Computed values

We ran HSE06 on tetragonal Th3AgAsO5 (No. 129) and found that its computed band gap is 0.9 eV.

We ran HSE06 on monoclinic ZnSr2TeO6 (No. 12) and found that its computed band gap is 3.5 eV. In experiments on it, the band gap is 4.14 eV (powder, 298 K, diffuse reflectance).

When CaPbTi2O6 (Pc) is calculated with r2SCAN+rVV10, the computed band gap is 2.1 eV.

We ran HSE06 on triclinic AgScCr2O8·2H2O (No. 2) and found that its computed band gap is 2.7 eV.

We ran r2SCAN on tetragonal Co2ZrSi2 (No. 139) and found that its computed band gap is 0.0 eV.

When monoclinic GaSeBr (No. 14) is calculated with HSE06, the computed band gap is 3.4 eV.

We ran PBE0 on Li3CrF6 (Pna21) and found that its computed band gap is 6.9 eV.

We ran HSE06 on monoclinic CaNbO4H (No. 4) and found that its computed band gap is 4.6 eV.